DFT results

ordered Mg0.5Zn0.5S in P3m1, No. 156, (11-20) slab by r²SCAN → E_surf 0.5 J/m^2
V2SiTe4 in P-1, No. 2 by HSE → computed energy band gap 1.3 eV
NaAlSi6O(CN2)4N6 in P1, No. 1 by PBE0 (remark: without LO-TO splitting) → maximum zone-center phonon frequency (no LO-TO splitting) 2483 cm⁻¹
Mo2B in I4/m, No. 87, spin-orbit: if heavy by r²SCAN → logarithmic average phonon frequency ω_log in r2SCAN, including any spin-orbit correction 25.1 meV, clean-limit London penetration depth (r2SCAN, with any spin-orbit correction) 51 nm, intrinsic coherence length ξ_0 39 nm, superconducting gap variation across the Fermi surface (r2SCAN, SOC-corrected where applicable) 39 %, λ × mean-squared phonon energy from r2SCAN (SOC correction included, if any) 666 meV²
Fe4N in I4/mmm by r²SCAN → density 7.34 g/cm3, formation energy with respect to competing phases 25 meV/atom, crystal binding energy relative to isolated atoms 4.75 eV per atom, electronic density of states at the Fermi level N(E_F) 0.65 per eV per atom [experimental value: Fe4N (E2_1 cubic, Pm-3m): density = 7212 kg/m³]
Ge3AsTe3 in R3m, No. 160 by rev-vdW-DF2 → formation energy per atom -0.1 eV per atom
RaGe2Te5 in Fd-3m, No. 227 by r2SCAN+rVV10 → density 5.42 g/cm3, formation energy with respect to competing phases 66 meV/atom, crystal binding energy relative to isolated atoms 3.27 eV per atom
ordered Ti2NbGa0.5Al0.5H in Amm2, No. 38 by GGA-PBEsol → volume 13 Å3/atom
kagome Fe3Sn2 in R-3m, No. 166, (10-11) slab by r²SCAN → E_surf 1.1 J/m^2
NbVTe2Cl6O2F8 in Pm, No. 6 by at 0 K, r2SCAN+rVV10 → largest clamped electro-optic coefficient 20.66 pm/V, max. n³r^S 116.9 pm/V, clamped n³r/ε in the optimal direction (ε parallel to the applied field) 12.04 pm/V
BaAg2P4 in Fddd, No. 70 by r2SCAN+rVV10 → density 5.25 g/cm3, formation energy with respect to competing phases 37 meV/atom, crystal binding energy relative to isolated atoms 3.71 eV per atom, electronic density of states at the Fermi level N(E_F) 0.08 per eV per atom
rutile ZnF2 by DD-r2SCANH with spin-orbit coupling → computed energy band gap 9.4 eV [experimental value: band gap = 7.0 eV]
Lu2O3 in R-3c, No. 167, temperature: 300 by r²SCAN → c-axis lattice thermal conductivity at 300 K from the Boltzmann transport equation with r2SCAN 15.25 W m-1 K-1 [experimental value: Lu2O3 (bixbyite, Ia-3): thermal conductivity = 12.5 W/(m K) (298 K)]
ScAsS in P21/m by r²SCAN → computed energy band gap 0.0 eV
Pb2ZrO6 in Cmmm, No. 65 by HSE (remark: with spin-orbit coupling) → formation energy with respect to competing phases 31 meV/atom
TiSeO4 in Pna21, No. 33 by HSE06, on the structure from r2SCAN+rVV10 → HSE06 electronic dielectric constant 4.84
ordered CuBTe0.25Se1.75 in P1, No. 1, (0 0 1) slab by r²SCAN → E_surf 0.3 J/m^2
ZnAl2SnN4 in P-42m, No. 111 by r²SCAN → incompressibility 183 GPa
AgBe3AlO5 in P-3m1, No. 164 by r²SCAN → incompressibility 202 GPa
α-Al2O3 in R-3c, No. 167, temperature: 300, grain: 20 by HSE → BTE-calculated κ_latt in the direction of easiest heat flow at 300 K (DFT-HSE06) 38.60 W m-1 K-1, isotopically pure mean κ_L at 300 K (HSE06, BTE) 36.31 W m-1 K-1, τ_4ph⁻¹/τ_tot⁻¹ for heat-carrying phonons at T = 300 K (HSE06, Boltzmann equation) 3.0 %, κ-weighted median phonon MFP (HSE06, BTE, 300 K) 50.7 nm, κ_L along a at 300 K (HSE06, BTE) 35.09 W m-1 K-1, BTE-calculated LTC along the b axis at 300 K using HSE06 35.09 W m-1 K-1 [experimental value: thermal conductivity = 35.6 W/(m K) (in the basal plane, 295 K, laser flash)]
CaFeB4 in Pbam by r²SCAN → incompressibility 182 GPa
MgAu2SiTe4 in I-42m, No. 121 by HSE → computed energy band gap 0.7 eV
Ta6O in C2/m, No. 12 by r²SCAN → density 16.06 g/cm3, formation energy with respect to competing phases 9 meV/atom, crystal binding energy relative to isolated atoms 7.85 eV per atom, electronic density of states at the Fermi level N(E_F) 0.52 per eV per atom
CoBe4Al in F-43m by r²SCAN → volume 9 Å3/atom